When Mg2CdZnTe4 in P-4m2 (ε_biax = +3% in the (110) plane, all other strains zero) is calculated with DFT (r2SCAN), the calculated minimum direct band gap is 1.760 eV.

When RbMg4P2Sb in P4/mmm (at the lattice parameters of RbMg4P2As) is calculated with hybrid DFT (HSE06), the calculated minimum direct band gap is 1.659 eV.

We ran DFT-LDA on NaO in P-6m2 and found that its calculated minimum direct band gap is 1.756 eV.

When TiIrBi in F-43m (on the lattice of TiCoBi) is calculated with TPSSh, the calculated minimum direct band gap is 2.330 eV.

We ran N12-SX on LiBaP in P6_3/mmc and found that its calculated minimum direct band gap is 1.690 eV.

We ran GW (G₀W₀@PBEsol) on YAuS2 in R-3m and found that its calculated minimum direct band gap is 3.591 eV.

We ran HSEsol on InGaSTe in P-3m1 (-1.5% (0001) biaxial strain) and found that its calculated minimum direct band gap is 0.339 eV.

When orthorhombic tridymite (SiO2) in C2221 is calculated with B3LYP, the calculated minimum direct band gap is 7.640 eV. Experiment gives SiO2 (P42/mnm) an optical gap of 8.75 eV (single crystal, 290 K, optical absorption threshold).

When SrZnAsF in P4/nmm (on the lattice of BaZnAsF) is calculated with DFT-LDA, the calculated minimum direct band gap is 0.536 eV.

When c-Zr3N4 in I-43d is calculated with evGW0@r²SCAN, the calculated minimum direct band gap is 1.088 eV. Experiment gives it a band gap of 1.6 eV (cubic Th3P4 type, direct; spectroscopy combined with theory, soft X-ray spectroscopy).

We ran DFT (PBEsol) on rubidium hexachlorozirconate in P-3m1 and found that its calculated minimum direct band gap is 3.517 eV.

We ran DFT (r2SCAN) on magnesium metagermanate in R32 and found that its calculated minimum direct band gap is 3.882 eV. Measurements on MgGeO3 (Pbca) find an optical gap of 5.68 eV (polycrystal, 295 K, diffuse reflectance).

We ran r²SCAN+SOC on Rb2LiIrBr6 in P-3m1 and found that its calculated minimum direct band gap is 1.828 eV.

When GeBi2Te4 in R3m is calculated with optB88-vdW, the calculated minimum direct band gap is 0.407 eV. Measurements on GeBi2Te4 (trigonal, R-3m) find a band gap of 0.19 eV.

When ScYN2 in Pmmn is calculated with DFT (r2SCAN), the calculated minimum direct band gap is 0.467 eV.

We ran revTPSS on Cs2MgH4 in I4/mmm and found that its calculated minimum direct band gap is 3.804 eV.